DFT results

## PtCuGa2 (I-4m2)
DFT-PBEsol results
B_0: 157 GPa

## Ti2Zr2N3 (C2/m), on the lattice of Ti2V2N3
HISS results
calculated energy band gap: 0.00 eV

## Mg4Zn2S4TeSe (Cm), +3% shear strain between [001] and [010]
DFT-PBEsol results
ΔE vs. the undeformed cell: 1.041 meV/atom
shear stress σ_s: 0.475 GPa

## Lu2CuAu (Fm-3m), on the lattice of Y2CuAu
r²SCAN+SOC results
average DOS within approximately ±0.2 eV of the Fermi level: 0.505 states/eV per atom

## BaNi3 (R-3m), -1% uniaxial strain along [0001]
DFT-r2SCAN results
mean transverse normal strain: 0.088 %

## SrRh2P2 (I4/mmm), on the lattice of BaRh2P2
TPSS results
average DOS within approximately ±0.2 eV of the Fermi level: 0.564 states/eV per atom

## FeCd2 (Cmcm)
SevenNet-0 (machine-learned potential) results
formation energy from the elements: 0.28 eV per atom

## PbB2SnO6 (R-3), +2% uniaxial strain along [0001]
DFT-PBEsol results
minimum optical phonon frequency ω_min at the Γ point (imaginary modes negative): 81.39 cm-1
mean electronic dielectric constant ε_∞: 4.028
polarization-averaged long-wavelength refractive index: 2.007
extraordinary minus ordinary refractive index: -0.088

## Li7TaO6 (R3)
G0W0+BSE results
electron–hole binding energy of the lowest direct excitonic state: 1.912 eV
lowest optically allowed excitonic transition energy: 5.297 eV
RI at 589 nm (incl. excitons): 1.900

## MnCo2In (Fm-3m)
PBEsol+SOC results
magnetization M: 1.13 μ_B/atom

## RbTlSn2Cl6 (R3), on the lattice of RbTlPb2Cl6
DFT-HSE06 results
calculated minimum vertical band gap: 3.268 eV

## niobium pentoxide (Nb2O5) (P2_1/m)
r²SCAN+D3(BJ) results
highest zone-center phonon frequency of the computed cell: 987.7 cm-1

## Mg3Pb4S7 (R-3m), +2.25% uniaxial strain along [0001], other dimensions held
DFT-HSE06 results
calculated minimum vertical band gap: 1.531 eV

## Cs3Au2I (Immm)
DFT-r2SCAN results
V/N: 52.0 Å³ per atom

## La2Pd2PAsO2 (P4mm)
DFT-r2SCAN results
remark: without LO-TO splitting
highest phonon wavenumber at q = 0 (without LO–TO splitting): 398 cm-1

## TaNiCuZn (F-43m)
HISS results
calculated energy band gap: 0.00 eV

## TlSe-type In0.5Ga0.5Te (I4/mcm), +2% biaxial strain in the (110) plane, other dimensions held
PET-MAD-S 1.6 (machine-learned potential) results
minimum optical phonon frequency ω_min at the Γ point (imaginary modes negative): -31.91 cm-1

## LiNbO2 (P63/mmc), +2% biaxial strain in the (10-10) plane, other dimensions held
DFT-r2SCAN results
ΔE vs. the undeformed cell: 8.918 meV/atom
mean in-plane stress σ_∥ (positive = tensile): 7.136 GPa

## MoVS2Se2 (P-6m2)
DFT-PBEsol results
magnetization M: 0.13 μ_B/atom

## HfTa2Nb2 (C2/m)
DFT-PBEsol results
average DOS within approximately ±0.2 eV of the Fermi level: 1.471 states/eV per atom
G_VRH: 45.58 GPa
E_Hill: 125.5 GPa
Poisson's ratio ν_H in the Hill approximation: 0.377
polycrystalline longitudinal sound velocity: 4.184 km/s
v_t (polycrystal): 1.859 km/s

## chalcopyrite copper gallium sulfide (I-42d)
DFT (LDA) results
calculated energy band gap: 0.82 eV
measured: band gap = 2.4 eV

## MgHgGe2As4 (I-4), -1.2% uniaxial strain along [001]
DFT-HSE06 results
calculated energy band gap: 0.63 eV

## Mo6AlGe (Pm-3)
DFT-PBEsol results
polycrystalline longitudinal sound velocity: 6.696 km/s
v_t (polycrystal): 3.728 km/s
elastic-constant Debye temperature T_D: 503.1 K

## BaIn2P2 (P6_3/mmc)
r²SCAN+SOC results
calculated energy band gap: 0.51 eV

## TaRhPtZn (I-4m2)
BEEF-vdW results
minimum optical phonon frequency ω_min at the Γ point (imaginary modes negative): 124.4 cm-1

## CeIrSi3 (I4mm), on the lattice of LuIrSi3
DFT-r2SCAN results
average DOS within approximately ±0.2 eV of the Fermi level: 0.820 states/eV per atom

## CsAgC2 (P4/mmm)
DFT-r2SCAN results
V/N: 30.4 Å³ per atom

## CsMgBiBr6 (P312)
LAK results
formation energy from the elements: -1.54 eV per atom

## Ca5Se4Te (I4/m)
DFT-PBEsol results
B_0: 49 GPa

## Zn2Ga3ScO8 (R-3m), on the lattice of Zn2Ga3AlO8
DFT-HSE06 results
calculated minimum vertical band gap: 4.890 eV

## NaAgSe (P6_3/mmc)
DFT-HSE06 results
V/N: 22.8 Å³ per atom

## Na2K (P6_3/mmc)
PET-OMAD-S (machine-learned potential) results
V/N: 46.7 Å³ per atom
measured: volume = 49.76 Å³/atom (diffraction)